DFT results

compound, space group, theory, formation energy from the elements [eV atom⁻¹], experimental value
L12 CrPt3, -, BEEF-vdW, -0.25, -
YAg2, #139, revPBE+D3, -0.31, formation enthalpy -79.8 kJ/mol (high-temperature direct synthesis calorimetry)